A substitutional Hg impurity at the In site in rhombohedral Ba3InS6Sm in R-3c, #167 (1 out of 4) was studied in MACE-MPA-0 (machine-learned potential), where its substitution energy equals 1.7 eV.
Within HISS, hexagonal NiPt5 in P-62m, #189 is found to have a theoretical band gap of 0.0 eV.
The (010) surface of monoclinic S4VZr in Pc, #7 (film 12.0 angstroms in thickness) was studied in DFT-HSE06, where its ionization potential equals 6.2 eV.
palmierite-type Ba3O8V2 was studied in DD-PBE0, where its theoretical band gap equals 6.3 eV. Experiment gives it an optical gap of 3.57 eV (powder, diffuse reflectance edge).
Within MACE-MPA-0 (machine-learned potential), a neutral Mg-on-Si antisite in Mg2Si in P4/nmm (24-atom cell, Mg-rich) is found to have a formation energy of 1.1 eV.
Within DD-r²SCANH, a substitutional Cu impurity at the Cd site (site 1 of 2) in tetragonal ordered Mg0.625Cd0.375S in P-4, #81 (1 out of 6) is found to have a theoretical widest gap near the Fermi level of 2.811 eV, a theoretical gap between filled and empty levels of 0.000 eV, a net spin moment of the cell of 1 μB and a largest spin moment on one atom of 0.417 μB.
A substitutional Hg impurity at the Al site in tetragonal AlMoRu in I4mm, #107 (1 out of 9) was studied in r²SCAN+SOC, where its density of states within about 0.4 eV of the Fermi level equals 0.520 states/eV per atom.
Within DFT-PBEsol, the (10-11) surface of Rh4Ni in R-3m (9.2 Å film) is found to have a magnetic moment of 0.2 μB/atom.
Within MACE-MPA-0 (machine-learned potential), trigonal BeMgTe3Zn in P3m1, #156 is found to have a volume of 29 Å³/atom.
Within DFT-HSE06, the (001) surface of monoclinic O3RuTi in P2_1/m, #11 (film 13.4 angstroms in thickness) is found to have an ionization potential of 6.2 eV.
Within DFT-PBEsol, monoclinic AgBaBiS3 in P2_1/m, #11 is found to have a bulk modulus of 48 GPa.
Within DFT-HSE06, a neutral Bi vacancy (8-fold site) in Ba5Bi2O2 in P4/mmm (36-atom cell) (remark: doubtful: the moment doesn't fit the electron count, so bands are partly filled on this k-mesh) is found to have a theoretical widest gap near the Fermi level of 0.259 eV, a theoretical gap between filled and empty levels of 0.000 eV, a net spin moment of the cell of 0.750 μB and a largest spin moment on one atom of 0.013 μB.
The (100) surface of BaPdO3 in C2/m (9.7 Å film) was studied in DFT-HSE06, where its surface energy equals 0.4 J/m2.
The (101) surface of tetragonal AgNiPt4 in P4/mmm, #123 (film 8.0 angstroms in thickness) was studied in DFT-PBEsol, where its work function equals 5.2 eV.
The (101) surface of tetragonal AlW in P4/nmm, #129 (film 11.3 angstroms in thickness) was studied in DFT-HSE06, where its density of states within about 0.2 eV of the Fermi level equals 0.282 states/eV per atom.
Within r²SCAN+SOC, the (001) surface of tetragonal Pd2Ta in I4/mmm, #139 (film 16.7 angstroms in thickness) is found to have a work function of 5.1 eV.
Within r²SCAN+D3(BJ), a sheet of ZrSe2 in P63mc (1 layer) is found to have a hole mass (harmonic mean over directions) of 0.200 m_e.
Within DFT-r2SCAN, monoclinic Al5As6Ga2InP2 in Cm, #8 is found to have a mean distance from In to its 4 nearest neighbours of 2.555 Å and a mean distance from Al to its 4 nearest neighbours of 2.439 Å.
Within HISS, a (110)-oriented slab of MgZn2Zr (around 9 angstroms thick, outermost magnesium swapped out for silver) is found to have a density of states within about 0.2 eV of the Fermi level of 0.521 states/eV per atom.
The neutral Sb vacancy in tetragonal BaPd2SbSn in P4/nmm, #129 (supercell size: 30 atoms, reference: pure elements) was studied in DFT-PBEsol (remark: doubtful), where its formation energy equals 2.6 eV.
The (100) surface of tetragonal Pd8Ta in I4/mmm, #139 (film 12.4 angstroms in thickness) was studied in DFT-HSE06, where its theoretical band gap equals 0.0 eV.
The (100) surface of tetragonal C2Mn2Sr in I4/mmm, #139 (film 3.5 angstroms in thickness) was studied in DFT-PBEsol, where its surface energy equals 2.0 J/m2.
rhombohedral Al3NiPt2 in R3m, #160 was studied in DFT-r2SCAN, where its density of states within about 0.4 eV of the Fermi level equals 0.471 states/eV per atom.
The neutral As vacancy (site 8 of 8) in rhombohedral ordered In0.875Al0.125As in R3m, #160 (48 atoms/cell) was studied in DFT-r2SCAN, where its mean outward shift of the defect site's first shell of neighbours equals -0.063 Å and its largest shift of a host atom equals 0.893 Å.
Within DFT-r2SCAN, La4Ga3Al in Pmm2 is found to have a density of states within about 0.4 eV of the Fermi level of 0.908 states/eV per atom.
A substitutional Au impurity at the In site in 3R-AgInO2 (1 out of 7) was studied in TASK, where its net spin moment of the cell equals 2 μB and its largest spin moment on one atom equals 0.865 μB.
The neutral Cu vacancy (next to 10 Cu and 2 Si) in hexagonal Cu5Si in P-62m, #189 (36 atoms/cell) was studied in DFT-r2SCAN, where its mean outward shift of the defect site's first shell of neighbours equals -0.029 Å and its largest shift of a host atom equals 0.114 Å.
The (10-10) surface of hexagonal BiPd2 in P-62m, #189 (film 20.0 angstroms in thickness) was studied in HSEsol, where its density of states within about 0.2 eV of the Fermi level equals 0.393 states/eV per atom.
The (110) surface of Rb2KCoH6 in Fm-3m (11.7 Å film) was studied in HISS, where its theoretical smallest direct gap equals 3.868 eV.
Within PET-MAD-S 1.6 (machine-learned potential), the (311) surface of fcc Ir in Fm-3m, #225 (film 6.9 angstroms in thickness) is found to have a surface energy of 2.9 J/m2.
A neutral Se vacancy (6-fold site) in a sheet of Mg2Al2S2Se3 (36-atom cell) was studied in DFT-r2SCAN, where its theoretical widest gap near the Fermi level equals 1.199 eV and its theoretical gap between filled and empty levels equals 0.171 eV.
A substitutional Bi impurity at the Ge site (next to 1 Ge, 2 Ir and 1 Rh) in orthorhombic Ca2Ge4IrRh in Amm2, #38 (1 out of 16) was studied in mBEEF (remark: doubtful: it includes the strain energy of another functional's geometry), where its substitution energy equals 0.7 eV.